How well do first-principles methods describe Cs2LiCr(CN)6 (P21/c)?

Volume
- calculated, r²SCAN: 19.15 Å³/atom
- experiment: 19.45 Å³/atom (diffraction)